Simulation summary

HfThCl8 (space group I-4m2, No. 119), +1.5% biaxial strain parallel to (110) by PET-OMat-S (machine-learned potential) -> energy relative to the unstrained cell 1.606 meV/atom, mean in-plane stress, positive in tension 0.637 GPa
CoPdNi2 (space group R3m, No. 160) by HSE -> volume 13 Å³/atom
Ca4PBiBrCl (space group P2/m, No. 10) by HSE -> mean distance from Br to its 6 nearest neighbours 3.190 Å, mean distance from Cl to its 6 nearest neighbours 3.321 Å
stannite-type copper zinc germanium selenide, uniaxial strain ε = -1.2% along [100] by HSE -> calculated band gap 0.9 eV; vs experimental value: unstrained Cu2ZnGeSe4 (phase not stated): band gap 1.6 eV (direct)
In3AlSbAs3 (space group Cm) by GGA-PBEsol -> lowest optical phonon at the zone centre (negative if imaginary) 36.31 cm⁻¹
Pd2In3 (space group P-3m1), -2.4% biaxial strain in the (0001) plane by PET-OMat-S (machine-learned potential) -> energy relative to the unstrained cell 10.47 meV/atom, mean in-plane stress, positive in tension -3.429 GPa
wurtzite beryllium oxide (space group P63mc, No. 186), +2.25% [1-100]/[11-20] shear strain by Tersoff (force field) -> energy relative to the unstrained cell 2.137 meV/atom, shear stress 4.109 GPa
silicon (space group Cmmm, No. 65) by SG4 -> volume 15 Å³/atom; vs experimental value: Si (Fd-3m): volume 20.02 Å³/atom (298 K, diffraction)
Al5P3As2 (space group R3m), +2.4% biaxial strain in the (0001) plane by r²SCAN-L -> calculated band gap 1.7 eV
RbBiTe2 (space group R-3m, No. 166) by GGA-PBEsol -> calculated smallest direct gap 1.235 eV
GaO (space group Imm2), -1% uniaxial strain along [010] by vdW-DF3-opt1 -> energy relative to the unstrained cell 0.664 meV/atom, uniaxial stress, positive in tension -0.909 GPa
Ca3Ga2As4 (space group C2/c, No. 15), at the lattice parameters of Ca3Ga2P4 by GGA-PBEsol (remark: without LO-TO splitting) -> top optical phonon 303 cm-1
RhPtAl2 (space group Cmmm, No. 65) by HSE (remark: doubtful: it includes the strain energy of another functional's geometry) -> energy relative to the I4/mmm structure 17.26 meV/atom
ordered Mg0.25Cd0.25Hg0.5Te (space group P3m1, No. 156) by GGA-PBEsol -> shear modulus (Hill average) 12.65 GPa, Young's modulus (Hill average) 34.32 GPa, elastic constant C11 58.47 GPa, elastic constant C12 34.39 GPa, elastic constant C13 26.64 GPa, elastic constant C33 66.40 GPa
SrLa2S2F4 (space group I4/mmm, No. 139) by r²SCAN (remark: without LO-TO splitting) -> top optical phonon 380 cm-1
Ag3AlB8 (space group P6/mmm) by MS-B86bl -> volume 10 Å³/atom
CaCdHgF6 (space group Imm2, No. 44) by GGA-PBEsol -> shear modulus (Hill average) 28.84 GPa, Young's modulus (Hill average) 78.78 GPa, Poisson's ratio (Hill average) 0.366, longitudinal speed of sound in a polycrystal 4.624 km/s, transverse speed of sound in a polycrystal 2.126 km/s
kesterite CZTSe (space group I-4, No. 82), +2% biaxial strain parallel to (001) by PET-MAD-S 1.6 (machine-learned potential) -> mean lattice thermal conductivity at 300 K 4.784 W/(m K), lattice thermal conductivity across the c axis at 300 K 4.758 W/(m K), lattice thermal conductivity along the c axis at 300 K 4.837 W/(m K), mean lattice thermal conductivity at 300 K with a single isotope of each element 4.825 W/(m K); vs experimental value: Cu2ZnSnSe4 (I-4): thermal conductivity 3.75 W/(m K) (at slightly above 300 K, on a pressed powder); unstrained Cu2ZnSnSe4 (I-4): thermal conductivity 3.2 W/(m K)
YZrTaO6 (space group P42nm) by r²SCAN -> mean electron mass 1.65 m_e
YScIn (space group P4/nmm, No. 129) by r²SCAN -> density of states within about 0.2 eV of the Fermi level 1.077 states/eV per atom, Drude plasma energy (mean over directions) 2.316 eV, Drude plasma energy (in the basal plane) 2.559 eV, Drude plasma energy (along c) 1.732 eV, resistivity times mean free path, ρλ (mean over directions) 22.71 10⁻¹⁶ Ω m², resistivity times mean free path, ρλ (in the basal plane) 18.96 10⁻¹⁶ Ω m²
MgPt2In (space group I4/mmm, No. 139), -1.5% biaxial strain parallel to (001) by LDA -> density of states within about 0.2 eV of the Fermi level 0.209 states/eV per atom, mean Fermi velocity 11.46 10⁵ m/s, energy relative to the unstrained cell 5.440 meV/atom, mean in-plane stress, positive in tension -3.912 GPa
InGaPSb (space group Pmm2), +1% biaxial strain in the (100) plane by r²SCAN -> lattice constant a 4.181 Å, lattice constant b 4.309 Å, lattice constant c 6.118 Å, density 5.081 g/cm³, mean distance to the nearest neighbour 2.540 Å, shortest distance from Ga to its first shell of neighbours 2.459 Å
In2Ga2AlSb5 (space group Imm2) by r²SCANh -> volume 31 Å³/atom
Ca3Ag (space group P-6m2, No. 187) by GGA-PBEsol -> bulk modulus 22 GPa